Computed values

Formula  Symmetry  System  Method  Remark  Result  measured
NbWTe4  P-6m2  (0001) plane strained biaxially by -1%  rev-vdW-DF2  -  out-of-plane strain normal to (0001) 0.751 %  -
Ag5InSn2  Pmm2  pressurized to 4 GPa  LDA  -  atomic volume 18.1 Å^3/atom  -
ScCuCdAl  F-43m  on the lattice of ScAuCdAl  PBEsol  -  density of states within about 0.2 eV of the Fermi energy 0.391 states/eV per atom; Fermi-surface average of vF 6.247 10⁵ m/s  -
wurtzite HgTe  P63mc  -  PET-MAD-S 1.6+D3(BJ) (machine-learned potential)  without LO-TO splitting  maximum zone-center phonon frequency (no LO-TO splitting) 144 1/cm  HgTe (zinc blende, F-43m): highest zone-centre phonon 116 cm⁻¹ (film, 1.5 K, resonant Raman scattering)
B2 NiMn  Pm-3m  pressurized to 10 GPa  PET-OMat-S (machine-learned potential)  -  atomic volume 11.9 Å^3/atom  NiMn (Pm-3m) at ambient pressure: volume 13.23 Å³/atom (diffraction)
Cu2GaAlO4  C2/m  -  r2SCAN  -  mean bond length between the Ga site and its 6 nearest neighbours 1.980 Å  -
B2 TiRu  Pm-3m  -  LDA  -  density of states within about 0.2 eV of the Fermi energy 0.260 states/eV per atom; Fermi-surface average of vF 7.523 10⁵ m/s  -
2H-SiC  P6_3mc  (0001) plane strained biaxially by +0.75%  PBEsol  -  out-of-plane strain normal to (0001) -0.155 %  -
Co2Pd  P4/mmm  -  PBEsol  -  magnetic moment per atom 1.41 μB per atom  -
Fe2CoNiB4  Pm  -  PBEsol  -  a 3.939 Å; lattice parameter b 2.988 Å; unit-cell edge length c 5.204 Å; theoretical density 7.391 g/cc; nearest-neighbor distance averaged over all atoms 1.945 Å; conventional-cell β 90.58 degrees  -
CsCl-type NiAl  -  -  PBE  -  density of states within about 0.2 eV of the Fermi energy 0.431 states/eV per atom; Fermi-surface average of vF 6.809 10⁵ m/s; modulus of rigidity (Hill average) 69.57 GPa; VRH-averaged elastic modulus E 182.0 GPa; C11 199.4 GPa; C12 136.8 GPa  shear modulus 71.5 GPa (B2, 298 K), Young's modulus 206 GPa (B2), C11 212 GPa (B2, single crystal, 298 K), C12 143.2 GPa (single crystal)
Ca2TiVO6  P4/mmm  -  r2SCAN  -  density of states within about 0.2 eV of the Fermi energy 0.178 states/eV per atom; spin polarization around the Fermi energy 98.33 %; maximum local spin moment 0.958 Bohr magnetons  -
CuBrCl  Imm2  -  LDA  -  magnetic moment per atom 0.00 μB per atom  -
NbWO4  Cmmm  +0.75% uniaxial strain along [100]  PBE  -  density of states within about 0.2 eV of the Fermi energy 0.475 states/eV per atom  -
TiPtSi  Pnma  -  PET-OMAD-S (machine-learned potential)  without LO-TO splitting  maximum zone-center phonon frequency (no LO-TO splitting) 436 1/cm  -
YScSi2O7  C2  -  r2SCAN  -  calculated smallest valence-to-conduction band gap at the same k-point 5.513 eV  -